Simulation summary

Compound  Space group  Method  Volume [Å³ per atom]  measured
Zr3TiNb4O12N4  P1  DFT-HSE06  10.7  -
Tl3InSe4  I-42m  r²SCAN+rVV10  28.1  -
MgGa2SiN4  #121  DFT-r2SCAN  10.9  -
Na2Au2Zn  I4/mmm  DFT-PBEsol  24.2  -
Ba7Bi8O24  #155  r²SCAN+rVV10  16.4  -
AlBS3  Cc  r²SCAN+rVV10  17.7  -
RbK3Hg4Sb4Te10Se2  #1  DFT-r2SCAN  35.8  -
chalcopyrite CuFeSe2  -  DFT-r2SCAN  21.1  CuFeSe2 (P-42c): volume = 21.12 Å³/atom (diffraction)
La3In5O12  Ia-3d  DFT-HSE06  14.9  -
Ta2O3Cl3  #72  HSEsol  24.3  -
CrS  #66  DFT-r2SCAN  19.5  CrS (P63/mmc): volume = 14.81 Å³/atom (diffraction)
Pb2SnGeTe4  #8  r²SCAN+rVV10  31.9  -